Calculated properties

Compound & Space group & System & Theory & Calculated band gap [eV] & lab value \\
\hline
Mg8Cd23SiSe32 & P-42m & - & HSEsol & 0.8 & - \\
Cd8Zn3RhTe12 & P1 & - & HSE06 & 1.3 & - \\
double perovskite LiBa2ReO6 & - & - & r²SCAN & 2.3 & - \\
tetragonal BaMoO4 & - & - & HSEsol & 5.7 & optical gap 4.3 eV (scheelite, powder, solid-state synthesis at 900 C, crystallite size 154 nm, UV-Vis absorption) \\
CaSn2O3 & Pnma & - & HSE06 & 2.1 & - \\
Ba3SO6 & Fm-3m & - & HSE06 & 5.5 & - \\
ZnO2 & Pa-3 & - & r2SCANh & 4.1 & ZnO2 (Pa-3): band gap 4.6 eV (nanostructure, optical absorption) \\
SnGeF6 & I4/mcm & no spin & r2SCAN0 & 6.1 & - \\